First-principles data

cyanospinel K₂Hg(CN)₄ by PBE+D3 => volume per atom 24.0 Å³/atom; vs expt.: volume 23.61 Å³/atom (diffraction)
portlandite Ca(OH)₂ by revPBE+D3 => volume per atom 10.6 Å³/atom; vs expt.: volume 11.04 Å³/atom (diffraction)
ErVO4 in I41/amd by PBE+U => volume per atom 13.3 Å³/atom; vs expt.: volume 13.17 Å³/atom (diffraction)
gray As by HSE06+D3 => volume per atom 20.1 Å³/atom; vs expt.: volume 21.52 Å³/atom (299 K, diffraction)
Tl in P6₃/mmc by SCAN => volume per atom 29.6 Å³/atom; vs expt.: volume 28.57 Å³/atom (297 K, diffraction)
CeB6 in Pm-3m by LDA => volume per atom 9.5 Å³/atom; vs expt.: volume 10.12 Å³/atom (165 K, diffraction)
InVO₄ in Cmcm by PBEsol => volume per atom 13.6 Å³/atom; vs expt.: volume 13.53 Å³/atom (diffraction)
BaDy₂CuO₅ in Pnma by r2SCAN+U => volume per atom 13.6 Å³/atom; vs expt.: volume 13.81 Å³/atom (diffraction)
half-Heusler HfNiSn by vdW-DF2 => volume per atom 20.5 Å³/atom; vs expt.: volume 18.76 Å³/atom (diffraction)
BaGa₄Se₇ in Pc by PBEsol => volume per atom 25.9 Å³/atom; vs expt.: volume 26.01 Å³/atom (93 K, diffraction)
zircon (ZrSiO₄) by BLYP => volume per atom 11.4 Å³/atom; vs expt.: volume 10.97 Å³/atom (diffraction)
Ca2AlTaO6 in P21/c by revPBE => volume per atom 11.6 Å³/atom
SiP2O7 in Pa-3 by B3LYP => volume per atom 11.4 Å³/atom; vs expt.: SiP2O7 (P21/c): volume 10.88 Å³/atom (diffraction)
CuH in P6₃mc by optB88-vdW => volume per atom 8.2 Å³/atom; vs expt.: volume 8.36 Å³/atom (diffraction)
CaCu5-type LaNi5 in P6/mmm by vdW-DF2 => volume per atom 15.7 Å³/atom; vs expt.: volume 14.42 Å³/atom (diffraction)
Gd4GaSbS9 in Aea2 by PBE => volume per atom 22.8 Å³/atom; vs expt.: volume 22.16 Å³/atom (293 K, diffraction)